Simulation summary

crystal	symmetry	case	functional	remark	result	measured
SeS2	P1	-	rSCAN	-	theoretical VBM–CBM gap 2.07 eV	-
Cs2RbScF6	Fm-3m	in the unit cell of Cs2RbAlF6	DD-RSH-CAM	-	theoretical VBM–CBM gap 13.10 eV	-
W2InGaO8	Imm2	under an applied pressure of 4.5 GPa	MACE-MPA-0 (machine-learned potential)	-	volume 11.7 Å^3/atom	-
Li2Ba2ZrS5	C2/m	-	GW (G₀W₀@r2SCAN)	-	theoretical VBM–CBM gap 2.35 eV	-
Pd7Ni	Fm-3m	-	EAM (force field)	without LO-TO splitting	highest Γ-point phonon frequency 227 cm^-1	-
MoGe	P213	-	r2SCAN	doubtful	ρ(300 K) 106.2 μΩ-cm	-
IrNi4	I4/m	-	PET-OMat-S (machine-learned potential)	-	volume 11.6 Å^3/atom	-
cubic tungsten trioxide	-	+6.75% shear deformation between [001] and [110]	PBEsol	-	lowest zone-center optical phonon frequency (negative if imaginary) -274.6 cm^-1	-
Mo2WH3	Cmcm	-	r2SCAN	-	density ρ 12.01 g/cm³; average nearest-neighbor distance 2.058 Å; unit cell dimension a 8.743 Å; unit-cell edge length b 5.049 Å; lattice constant c 4.746 Å; average distance from W to its 6 nearest neighbors 2.058 Å	-
Ta3W2Co	P4/mmm	-	SG4	-	electronic density of states near the Fermi level (within about 0.2 eV) 0.836 states/eV per atom	-
Ba2Al3Si	P-6m2	-	PBEsol	-	volume 28.6 Å^3/atom	-
CaSc2AlO	P4/mmm	-	HSE06	-	electronic density of states near the Fermi level (within about 0.2 eV) 0.404 states/eV per atom; isotropic shear modulus μ (Hill approximation) 61.52 GPa; Hill-averaged Young's modulus 149.4 GPa; elastic stiffness constant C11 155.9 GPa; elastic stiffness constant C12 79.69 GPa; elastic stiffness constant C13 37.10 GPa	-
Mg3Zn4Te7	R3m	-	PBEsol	-	E_f -0.56 eV per atom	-
ZrNbCSn	P-3m1	-	PET-MAD-S 1.6 (machine-learned potential)	-	elastic stiffness constant C44 85.79 GPa; isotropic Poisson ratio (VRH) 0.238; polycrystalline longitudinal sound velocity 5.297 km s⁻¹; transverse wave speed c_T in a polycrystalline solid 3.104 km s⁻¹; elastic-constant Debye temperature T_D 398.0 K	-
LiSn2I5	C2	-	r2SCAN	without LO-TO splitting	highest Γ-point phonon frequency 212 cm^-1	-
BaSrZn2SiGa	P3m1	in the unit cell of BaSrZn2SiSn	r2SCAN	-	average nearest-neighbor distance 2.877 Å; ⟨d_NN⟩ (Ga site, 3-fold coordination) 2.586 Å	-
SrCo2In2	I4/mmm	-	PBEsol	-	volume 20.7 Å^3/atom	-
BaSrHf2O6	R3	at 10 GPa	r2SCAN	-	lowest zone-center optical phonon frequency (negative if imaginary) 120.5 cm^-1; orientationally averaged electronic relative permittivity ε_r,∞ 3.837; long-wavelength index of refraction (isotropic average) 1.959; signed birefringence (n_ε − n_ω) -0.076	-
GaGe2P	I-42d	-	N12	-	hole eff. mass (directional harmonic avg.) 0.083 m_0	-
CsCdP	P4/nmm	-	PET-OMat-S+D3(BJ) (machine-learned potential)	-	bulk modulus K 25 GPa	-
ZrW3Se7Te	P3m1	-	rVV10	-	elastic stiffness constant C33 55.77 GPa; elastic stiffness constant C44 10.62 GPa; isotropic Poisson ratio (VRH) 0.275	-
ordered Cs2S0.5Se0.5	R-3m	-	PET-OMAD-S+D3(BJ) (machine-learned potential)	-	lowest zone-center optical phonon frequency (negative if imaginary) 26.26 cm^-1	-
Ba2CuO2Se	P4/mmm	-	r2SCAN+rVV10	-	volume 19.8 Å^3/atom	-
In (indium)	I4/mmm	-	HISS	-	theoretical VBM–CBM gap 0.00 eV	band gap 0 eV (a metal, no gap)
VCo	P21/m	-	PBEsol	-	lowest zone-center optical phonon frequency (negative if imaginary) 125.1 cm^-1	-
ordered Ta0.5Nb0.5Ni	P4/mmm	-	rSCAN	-	electronic density of states near the Fermi level (within about 0.2 eV) 0.945 states/eV per atom; mean Fermi velocity ⟨v_F⟩ 3.972 10⁵ m/s	-
YCsO2	P63/mmc	-	LDA+U	-	lowest zone-center optical phonon frequency (negative if imaginary) -78.10 cm^-1; orientationally averaged electronic relative permittivity ε_r,∞ 4.021; long-wavelength index of refraction (isotropic average) 2.005	-
Ti2NbPt	Fm-3m	-	PBEsol	-	ρ(300 K) 28.8 μΩ-cm	-
RuPd2NiGe2	P-4m2	-	AM05	-	electronic density of states near the Fermi level (within about 0.2 eV) 0.775 states/eV per atom	-
La7Al	Fm-3m	in the unit cell of La7In	HSE06	-	electronic density of states near the Fermi level (within about 0.2 eV) 1.044 states/eV per atom	-
Li2InGaSeTe3	P1	under an applied pressure of 6 GPa	r2SCAN	-	volume 22.5 Å^3/atom	-
In5GaP5As	P3m1	+1% (11-20) biaxial strain	HSE06	-	theoretical VBM–CBM gap 0.79 eV	-